Calculated properties

orthorhombic ordered Ge$_{0.3}$Si$_{0.7}$ (space group Imm2) (uniaxial strain ∥ [010]: -0.5%) was studied in Tersoff (force field) (remark: without LO-TO splitting), where its maximum zone-center phonon frequency (no LO-TO splitting) equals 523 cm-1. Experimentally, Ge0.3Si0.7 (alloy, Fd-3m) has a highest zone-centre phonon of 499 cm⁻¹ (film, Raman). Within DFT-PBEsol, rhombohedral Li$_4$RaSb$_2$ (space group R-3m) (+1% (0001) biaxial strain) is found to have a volume per atom of 25.3 Å³ per atom. Within SevenNet-l3i5+D3(BJ) (machine-learned potential), orthorhombic LaIBr$_2$ (space group Cmc2$_1$) is found to have a volume per atom of 33.4 Å³ per atom. monoclinic ScNbO$_4$ (space group C2/c) was studied in hybrid DFT (HSE06), where its calculated lowest direct band-gap energy E$_{dir}$ equals 5.006 eV. Measurements on ScNbO4 (monoclinic wolframite-type, P2/c) find a band gap of 4.8 eV (powder, UV-vis diffuse reflectance). Within hybrid DFT (HSE06), hexagonal Ni$_2$Si$_3$ (space group P6$_3$/mmc) (with the lattice vectors of Pt$_2$Si$_3$) is found to have a calculated electronic band gap of 0.00 eV. Within hybrid DFT (HSE06), orthorhombic ordered InAs$_{0.75}$Sb$_{0.25}$ (space group Pmm2) is found to have a volume per atom of 30.1 Å³ per atom. NbTa2W3 (space group Amm2) was studied in hybrid DFT (HSE06) (remark: doubtful: it includes the strain energy of another functional's geometry), where its formation energy equals -0.06 eV atom⁻¹. Within DFT (r2SCAN), tetragonal ordered Zn$_{0.5}$Cd$_{0.5}$O (space group P4/mmm) (uniaxial [001] strain of +3.6%, laterally clamped) is found to have an avg. NN distance r$_{NN}$ of 2.264 Å, a shortest bond length from Zn to its first coordination sphere of 2.264 Å and a d$_{max}$ from Zn to its first coordination shell of 2.339 Å.